Mo3 Te3 Tl1 (0001) surface (space group P63/m), d_slab = 9.2 Å; DFT-LDA (remark: doubtful: it includes the strain energy of another functional's geometry); surface energy 1.0 J/m2
Ag4Br3Cl (space group Pm-3m), Pb substituting for Ag (next to 6 Br), 1 in 16; DFT (PBE); lattice constant a 5.898 Å; mean distance from the doped site to its 6 nearest neighbours 3.051 Å; change in volume per atom 5.754 %
Hf1 Se6 Sn1 Zr1 (space group P312); PET-OMat-S+D3(BJ) (machine-learned potential); elastic constant C44 14.22 GPa; Poisson's ratio (Hill average) 0.260
ordered W0.25Mo0.75C (space group Imm2); rev-vdW-DF2; calculated band gap 0.0 eV
α-CdSO4 (space group Pmn21); r2SCANh+D4; calculated band gap 5.0 eV
Nb1 Si2, (0001) thin film, ≈13 Å thick, Nb → Hf substitution at the outermost Nb sites; DFT-LDA; density of states within about 0.2 eV of the Fermi level 0.576 states/eV per atom
Mg2 O8 Sn3 (space group P63mc), neutral point defect V_Mg (4-fold site), relative to the pure elements, supercell of 26 atoms; MACE-MPA-0 (machine-learned potential); defect formation energy 8.1 eV
ordered Sn0.5Ge0.5 (space group P-3m1); DFT (PBEsol); density of states within about 0.2 eV of the Fermi level 0.239 states/eV per atom
Hf1 O6 Sn1 Sr2 (space group P4/m); MACE-MPA-0+D3(BJ) (machine-learned potential); volume 14 Å³/atom
Ru2CoAl3 (space group Cmmm); DFT (PBEsol); lattice constant a 4.132 Å; lattice constant b 12.38 Å; lattice constant c 2.961 Å; density 7.498 g/cm³; mean distance to the nearest neighbour 2.513 Å; shortest distance between two atoms 2.512 Å
ordered PtSSe0.5Te0.5 (space group P3m1), 2D sheet, 1L; PBE+D3(BJ) (remark: doubtful); ionization energy 5.4 eV
Br1 Zr1 (space group R-3m); PBE+D3(BJ); lattice constant a 3.487 Å; lattice constant c 27.99 Å; density 5.784 g/cm³; mean distance to the nearest neighbour 2.762 Å; mean spacing of the layers 9.331 Å; vs lab value: a = 3.503, c = 28.071 Å (diffraction)
orthorhombic BaF2 (space group Pnma), (010) surface, 4.1 Å film; DFT (PBEsol); ionization energy 7.2 eV
ordered Mg0.5Zn0.5GeO3 (space group R3); DFT (PBE); static permittivity 14
brookite (TiO2), (010)-oriented surface, d_slab = 13.8 Å; PBEsol+U; ionization energy 7.6 eV; vs lab value: TiO2 (phase not stated): ionisation energy 7.3 eV
Al1 In1 O3 (space group C2/m); AM05; energy of formation -2.2 eV/atom
O2 Pb1 Sn1 (space group P21/m), 2D sheet, 1L; rev-vdW-DF2; calculated smallest direct gap 2.553 eV
ordered NaBiS1.5Te0.5 (010) surface (space group Cm), d_slab = 10.4 Å; DFT (PBE); mean distance to the nearest neighbour 2.712 Å; distance between the film's outermost nuclei 8.934 Å; shortest distance between two atoms 2.532 Å
ordered Sn1.5GeSi0.5N4 (space group Pm), vanadium on the tin site (site 1 of 3), 16.7% V-doped; r2SCAN+rVV10; net spin moment of the cell 1 μB; largest spin moment on one atom 0.953 μB
fcc Co (111) surface, d_slab = 10.0 Å; WC (remark: doubtful: it includes the strain energy of another functional's geometry); surface energy 3.1 J/m2; vs lab value: Co (Fm-3m): mean surface energy 2.282 J/m² (high temperature, near melting point)
O4 Si1 Zr1 (110) surface (space group F-43m), d_slab = 8.8 Å; PW91; ionization energy 5.8 eV
Br1 Cl1 Ti1 (100) surface (space group P4/nmm), d_slab = 6.9 Å; HSE06 hybrid DFT; largest spin moment on one atom 1.595 μB
rocksalt AgCl (space group Fm-3m), point defect Hg_Ag, 6.25% Hg-doped; GFN1-xTB (tight binding); calculated gap between filled and empty levels 0.000 eV
As1 In6 P5 (010) surface (space group Cm), d_slab = 6.3 Å; PET-MAD-S 1.6 (machine-learned potential); surface energy 0.8 J/m2
As2 Ga6 P1 Sb3 (space group Pm), neutral point defect P_i, cell size N_atoms = 24; RPBE; calculated gap between filled and empty levels 0.000 eV
α-Ti (space group P63/mmc); DFT (PBEsol); lattice constant a 2.901 Å; lattice constant c 4.590 Å; density 4.752 g/cm³; mean distance to the nearest neighbour 2.841 Å; shortest distance between two atoms 2.841 Å; vs lab value: a = 2.95, c = 4.686 Å, density 4.5 g/cm³ (298 K)
Co2 Ni1 Si6 (10-10) surface (space group P-3m1), d_slab = 6.5 Å; DFT (PBE); density of states within about 0.2 eV of the Fermi level 0.489 states/eV per atom
Ag3 Au2 In2 Pd3 (space group Pm); DFT (PBEsol) (remark: doubtful: the cell and its end members may not have kept one structure); energy of mixing from AuAg3In and AuPd3In in the R3m structure -24.82 meV/atom
3R-MoTe2, 2D sheet, 3-layer; DFT-LDA (remark: doubtful); electron affinity 4.1 eV; vs lab value: MoTe2 (P63/mmc): electron affinity 4.14 eV (film, 5.6 nm, UPS valence edge combined with the Tauc gap)
A15 Nb3Ga (space group Pm-3n); DFT-LDA; density of states within about 0.4 eV of the Fermi level 1.248 states/eV per atom
C1 Cu3 Mn9 N2 (space group P-3m1); PET-OMat-S (machine-learned potential); shear modulus (Hill average) 31.43 GPa; Young's modulus (Hill average) 80.56 GPa; highest zone-centre vibration of the computed cell 679.2 cm⁻¹; energy of mixing from Mn3CuN and Mn3CuC in the Pm-3m structure -1.488 meV/atom
InAlN2 (space group P3m1), neutral N interstitial, 36-atom cell; DFT (PBE); largest shift of a host atom 0.685 Å